Calculated properties

* Tl<sub>3</sub>FeCl<sub>5</sub> (space group #97): r2SCAN+U+rVV10 volume 27.5 Å³/atom [expt.: Tl3FeCl5 (I4/mcm): volume 28.89 Å³/atom (diffraction)]
* Hf<sub>5</sub>Si<sub>3</sub> (space group #193): r²SCAN volume 18.3 Å³/atom
* ordered Rb<sub>1.5</sub>K<sub>1.5</sub>FeF<sub>6</sub> (space group #230): r2SCAN+U volume 19.2 Å³/atom
* NaTl2InF6 (space group Fm-3m): HSE volume 16.9 Å³/atom
* Mg2Si (space group Fm-3m): GGA-PBE volume 21.5 Å³/atom [expt.: volume 21.22 Å³/atom (diffraction)]
* IrVO<sub>4</sub> (space group #9): r²SCAN volume 10.4 Å³/atom
* calcium pentafluoroaluminate (space group #20): r²SCAN volume 12.4 Å³/atom [expt.: CaAlF5 (C2/c): volume 13.09 Å³/atom (diffraction)]
* Tc3N2 (space group P3m1): r²SCAN volume 11.0 Å³/atom
* Cs<sub>2</sub>LiCr<sub>3</sub>F<sub>10</sub> (space group #2): r2SCAN+U volume 15.7 Å³/atom
* Nb<sub>2</sub>SbN<sub>2</sub> (space group #139): r2SCAN+rVV10 volume 14.4 Å³/atom
* Mn<sub>2</sub>AsTe (space group #139): r2SCAN+rVV10 volume 25.9 Å³/atom
* Ni2Be2Si (space group P3m1): GGA-PBEsol volume 10.4 Å³/atom
* niobium oxytrifluoride (space group #44): r2SCAN+rVV10 volume 12.8 Å³/atom
* Pb<sub>2</sub>La<sub>2</sub>O<sub>7</sub> (space group #36): r²SCAN volume 15.3 Å³/atom
* Sm<sub>2</sub>ZnSb<sub>4</sub> (space group #115): r²SCAN volume 27.1 Å³/atom
* Lu<sub>3</sub>MgAu<sub>2</sub>In<sub>3</sub> (space group #189): r²SCAN volume 22.2 Å³/atom
* SrNi<sub>2</sub>(PO<sub>4</sub>)<sub>2</sub>·2H<sub>2</sub>O (space group #12): r2SCAN+U volume 9.5 Å³/atom [expt.: volume 9.52 Å³/atom (296 K, diffraction)]
* Bi<sub>2</sub>TeI (space group #166): r2SCAN+D4 volume 38.2 Å³/atom
* RbZnSb (space group #194): r2SCAN+rVV10 volume 32.9 Å³/atom
* NaLaCu<sub>2</sub>P<sub>2</sub> (space group #164): r²SCAN volume 19.1 Å³/atom
* MgHfF<sub>6</sub> (space group #225): r²SCAN volume 15.6 Å³/atom
* IrSi<sub>2</sub> (space group #225): r²SCAN volume 15.2 Å³/atom
* cobalt hydroxide fluoride (space group #31): r2SCAN+U+rVV10 volume 9.0 Å³/atom
* LiLaSnP2 (space group P21/m): r²SCAN volume 25.9 Å³/atom